Simulation summary

HfTiGe2Si2 [F222], +1.6% biaxial strain in the (010) plane, other dimensions held
functional: DFT-PBE
calculated energy gap: 0.0 eV

tetragonal HfTiO₄ [P-4m2]
functional: HSEsol
calculated min. direct gap: 3.954 eV

BaCaZr2O6 [Fm-3m]
functional: PBE0@PBE
calculated energy gap: 5.8 eV

trigonal VSnSe₄ [P-3m1], +0.75% axial strain in the [11-20] direction
functional: PBE+D3(BJ)
average transverse strain: -0.263 %

TiYAl2O6 [P4/mmm]
functional: DFT-PBEsol
V/N: 10 Å³/atom

BiSbS3, sheet
functional: HSE06@PBE
remark: doubtful
IP: 6.5 eV

orthorhombic MgPbZr₂S₆ [Pmm2], (100) plane strained biaxially by +1%
functional: revPBE
remark: doubtful: the cells may differ in a second way, such as a distortion that only some of them made, so their differences needn't come from the stated change
calculated min. direct gap: 1.682 eV

NbNiSi [F-43m]
functional: DFT-PBEsol
ΔH_f: -0.4 eV/atom

rhombohedral SnSTe [R3m]
functional: HSEsol
calculated energy gap: 0.0 eV

cubic SrTiO₃, (111) plane strained biaxially by -1%
functional: PET-OMAD-S (machine-learned potential)
energy relative to the unstrained structure: 2.650 meV atom⁻¹
⟨σ_∥⟩ (tension positive): -3.683 GPa

monoclinic MgSnGe₂Sb₄ [Cm], -1.5% axial strain in the [010] direction
functional: SCAN
density of electronic states g(E) within roughly 0.2 eV on either side of the Fermi level: 0.356 states/eV per atom

Tl2ClI [Amm2]
functional: GLLB-SC
electron effective mass m*: 0.38 m_0

orthorhombic Li₂ScTa [Pmm2], -0.75% axial strain in the [100] direction
functional: DFT-r2SCAN
remark: doubtful: the average over energy may be far from the value at the Fermi level itself, and can even change the other way
density of electronic states g(E) within roughly 0.2 eV on either side of the Fermi level: 0.696 states/eV per atom

rhombohedral Ag₂BiPO₆ [R3]
functional: DFT (LDA)
remark: doubtful: the average over energy may be far from the value at the Fermi level itself, and can even change the other way
density of electronic states g(E) within roughly 0.2 eV on either side of the Fermi level: 0.184 states/eV per atom

hexagonal W₂Mn₃As₄ [P6₃/mmc]
functional: DFT-PBE
magnetization M: 1.0 μ_B/atom

rhombohedral NiAu [R-3m]
functional: AM05
magnetization M: 0.2 μ_B/atom

CrPS4 [C2/m]
functional: rVV10
V/N: 21 Å³/atom
expt.: CrPS4 (C2): volume 20.16 Å³/atom (diffraction)

SnSi3 [Pmn21], +5.4% shear strain between [010] and [100]
functional: DFT-r2SCAN
energy relative to the unstrained structure: 8.433 meV atom⁻¹
shear stress: 2.143 GPa

monoclinic Pt₂Pd₂GeSi₃ [Pm], (001) plane strained biaxially by -1%
functional: vdW-DF
density of electronic states g(E) within roughly 0.2 eV on either side of the Fermi level: 0.297 states/eV per atom

Li16Ta2N8O [R-3], -0.75% biaxial strain in the (0001) plane
functional: DFT-PBE
V/N: 10 Å³/atom

CaCu5-type LaCo5 [P6/mmm]
functional: DFT-PBE
lattice parameter along the a axis: 5.036 Å
c-axis length: 3.957 Å
density: 8.285 g/cm³
mean nearest-neighbour distance: 2.530 Å
minimum first-shell distance around Co: 2.455 Å
d_max from Co to its first coordination shell: 2.518 Å
expt.: a = 5.105, c = 3.966 Å, density 8.03 g/cm³ (approximate)

novgorodovaite (CaCH₂O₃Cl), (001) plane strained biaxially by -2%
functional: PET-MAD-S 1.6 (machine-learned potential)
V/N: 12 Å³/atom
expt.: unstrained CaCH2O3Cl (C2/m): volume 11.88 Å³/atom (diffraction)

monoclinic Cu₆Al₅ [C2/c]
functional: DFT (LDA)
remark: doubtful: it includes the strain energy of another functional's geometry
ΔH_f: -0.1 eV/atom

hexagonal Nb₃Te₄ [P6₃/m], -3% axial strain in the [1-100] direction
functional: SevenNet-0 (machine-learned potential)
V/N: 26 Å³/atom
expt.: unstrained Nb3Te4 (P63/m): volume 25.69 Å³/atom (diffraction)